Task: estimate the DFT-r2SCAN result for InPd₂Mg (Cmcm).
Answer: shear modulus 36.4 GPa, Young's modulus 99.2 GPa, Poisson ratio 0.36, density 8.80 g/cm³, hydrostatic bulk modulus 120 GPa and universal anisotropy index 3.6

Q: What does r2SCAN+rVV10 give for UPb₃Tl₂S₆ (C2/m)?
A: The sizes of spin moments (with spin-orbit coupling, U) is 1.79 μB.

Q: What does DFT-r2SCAN give for Bi₃O₇P (C2/m)?
A: The nearest neighbours (P–O) is 1.53 Å and the nearest neighbours (Bi–O) is 2.21 Å.

Task: estimate the r2SCAN+U result for MgMn3CrO8 (C2/m).
Answer: formation energy -2.11 eV per atom

When LiInI4O12 (P-1) is measured, the band gap is 4.27 eV (optical diffuse reflectance).
Task: estimate the DFT-r2SCAN result for LiInI₄O₁₂ (P1̄).
Answer: r2SCAN gap without the coupling 3.78 eV

Task: estimate the DFT-r2SCAN result for Al₄AgIrY₂ (Amm2).
Answer: formation energy -0.68 eV per atom

Task: estimate the r2SCAN+rVV10 result for AgCs₂Cl₂F₂ (Cmce).
Answer: electron effective mass 4.00 electron masses

Q: What does DFT-r2SCAN give for Sn₃Rh₂ (P6₃/mmc)?
A: The colour CIELAB (L*) is 75, the colour CIELAB (a*) is -1, the colour CIELAB (b*) is -5 and the colour CIELAB (C*) is 5.